First-principles data

| crystal | space group | case | functional | remark | result | expt. |
|---|---|---|---|---|---|---|
| tetragonal Ti$_2$CN | P4/mmm, no. 123 | at 2 GPa | SevenNet-0 (machine-learned potential) | without LO-TO splitting | top optical phonon 546 cm-1 | - |
| HgPb2Sn | Cm | - | DFT-PBEsol | - | lattice constant a 6.056 Å; lattice constant b 3.410 Å; lattice constant c 10.78 Å; density 11.08 g/cm³; mean distance to the nearest neighbour 3.193 Å; β of the conventional cell 98.98 ° | - |
| Td-tantalum iridium telluride | - | +1% biaxial strain in the (001) plane | PBE+D3(BJ) | - | energy relative to the unstrained cell 1.595 meV/atom; mean in-plane stress, positive in tension 1.034 GPa | - |
| monoclinic ZrSnSi$_2$O$_8$ | Pm, no. 6 | - | DFT-PBE | - | energy of formation -2.31 eV/atom | - |
| rhombohedral HfTi$_6$C$_7$ | R$\bar{3}$m, no. 166 | at 12 GPa | MACE-MPA-0 (machine-learned potential) | - | volume 10.1 Å³/atom | - |
| α-gallium oxide | R$\bar{3}$c, no. 167 | +2.4% biaxial strain in the (0001) plane, other dimensions held | PET-OMat-S (machine-learned potential) | - | energy relative to the unstrained cell 17.15 meV/atom; mean in-plane stress, positive in tension 10.73 GPa | - |
| NaAsF4 | R-3m | - | rev-vdW-DF2 | - | theoretical band gap 4.01 eV | - |
| V$_2$MoReSeS$_7$ | - | free-standing 2D crystal, on the lattice of W2MoReSeS7 | DFT-PBEsol | - | largest spin moment on one atom 0.512 μB | - |
| NbNi9Ga2 | P4/mmm | +2% biaxial strain in the (001) plane | DFT-PBEsol | - | lattice constant a 3.648 Å; lattice constant c 10.30 Å; density 9.215 g/cm³; mean distance to the nearest neighbour 2.491 Å; shortest distance from Nb to its first shell of neighbours 2.537 Å; longest distance from Nb to its first shell of neighbours 2.579 Å | - |
| B1 silver chloride | - | - | DFT-r2SCAN | - | volume 21.3 Å³/atom | volume 21.33 Å³/atom (diffraction) |
| In2PAs | R3m | - | DFT-PBE | doubtful | shear modulus (Hill average) 27.08 GPa; Young's modulus (Hill average) 69.51 GPa; elastic constant C11 94.56 GPa; elastic constant C12 36.96 GPa; elastic constant C13 28.78 GPa; elastic constant C33 103.3 GPa | - |
| rock-salt zirconium nitride | - | - | SevenNet-0 (machine-learned potential) | - | highest zone-centre vibration of the computed cell 338.4 cm⁻¹ | - |
| tetragonal PZT 50/50 | P4mm, no. 99 | - | DFT-HSE06 | - | theoretical band gap 2.89 eV | - |
| tetragonal Ce$_2$ZrO$_6$ | I4/mmm, no. 139 | - | CHGNet 0.3.0 (machine-learned potential) | - | volume 12.8 Å³/atom | - |
| Ag2ZnHgAs2S6 | P1 | - | DFT-r2SCAN | - | mean electron mass 0.57 m_e | - |
| tetragonal Hg$_2$SeTe | P4/mmm, no. 123 | - | DFT (LDA) | - | density of states within about 0.2 eV of the Fermi level 0.512 states/eV per atom; mean Fermi velocity 7.308 10⁵ m/s | - |
| tetragonal ZrWN$_2$ | P4/mmm, no. 123 | - | DFT-PBEsol | - | density of states within about 0.2 eV of the Fermi level 0.504 states/eV per atom; mean Fermi velocity 6.255 10⁵ m/s | - |
| rhombohedral Ge$_4$Si$_3$C$_3$ | R3m, no. 160 | at 3 GPa | DFT-r2SCAN | - | density of states within about 0.2 eV of the Fermi level 0.251 states/eV per atom | - |
| GeBi2SeTe3 | Imm2 | - | AM05 | doubtful: it includes the strain energy of another functional's geometry | energy of formation -0.11 eV/atom | - |
| rhombohedral CuZnTi$_2$O$_6$ | R3, no. 146 | - | MACE-MPA-0 (machine-learned potential) | - | volume 10.6 Å³/atom | - |
| rhombohedral In$_6$AlP$_3$Sb$_4$ | R3m, no. 160 | at 1.5 GPa | DFT-PBE | - | volume 30.2 Å³/atom | - |
| PbCl2 | - | sheet, on the lattice of PbBr2 | DFT (LDA) | - | hole mass (harmonic mean over directions) 1.582 m_e | - |
| SrRuO3 | P4/mmm | - | DFT-PBE | - | net moment 0.00 μB/atom | SrRuO3 (orthorhombic): saturation moment per atom 0.28 μB (low temperature) |
| CsCl-type PdMn | - | -1.5% biaxial strain in the (110) plane | DFT-PBE | - | net moment 0.00 μB/atom | - |